Simulation summary

We ran TPSS on bismuth disulfide in No. 12 and found that its computed band gap is 1.14 eV. Measurements on it find an optical gap of 1.1 eV (at an unstated temperature, by UV-Vis-NIR spectroscopy).
When Ba2SrSi6 in No. 164 is calculated with PBEsol, the formation energy is -0.41 eV per atom.
We ran MACE-MPA-0 (machine-learned potential) on BaSnZrTiO6 in No. 216 and found that its volume is 13.8 Å³ per atom.
We ran PET-OMat-S (machine-learned potential) on Cs2InBiBrCl5 in No. 107 ([001] axis strained uniaxially by -2.25%) and found that its volume is 38.7 Å³ per atom.
When ScBN2 in No. 187 is calculated with rVV10, the volume is 14.8 Å³ per atom.
When TaNbCN in No. 123 ([001] axis strained uniaxially by +4.5%) is calculated with r²SCAN, the mean transverse strain is -0.712 %.
When NiMnSb in No. 119 is calculated with PBEsol (remark: not the ground state), the density of states within about 0.4 eV of the Fermi level is 0.571 states/eV per atom and the largest spin moment on one atom is 3.710 μB. Experiment gives NiMnSb (F-43m) an ordered moment of 3.85 μB (for Mn, XMCD sum rules).
We ran PBE+D3(BJ) on ReMoS2Se2 in No. 156 and found that its computed band gap is 0.00 eV.
We ran HSE06 on Pb3ZrTi2O9 in No. 99 and found that its computed smallest direct gap is 3.339 eV.
When HfZrN in No. 65 is calculated with r²SCAN, the lowest optical phonon at the zone centre (negative if imaginary) is 28.81 cm⁻¹.
We ran PBEsol on Hf3Cr2N5 in No. 166 and found that its volume is 10.1 Å³ per atom.
We ran LDA on CoNiSi4 in No. 166 and found that its density of states within about 0.2 eV of the Fermi level is 0.173 states/eV per atom.
We ran PBE on TiSiC2 in No. 156 (biaxially strained by +1% in the (0001) plane) and found that its volume is 11.9 Å³ per atom.
When Mg4SSeTe2 in No. 8 is calculated with PBEsol, the volume is 28.5 Å³ per atom.
When AlGaNSb in Pc (+1.5% uniaxial strain along [001]) is calculated with PBE, the lattice constant a is 6.559 Å, the lattice constant b is 7.879 Å, the lattice constant c is 5.837 Å, the density is 5.120 g/cm³, the mean distance to the nearest neighbour is 2.121 Å and the shortest distance from N to its first shell of neighbours is 1.903 Å.
When TaGeSi in I4mm is calculated with PET-OMat-S (machine-learned potential), the volume is 15.6 Å³ per atom.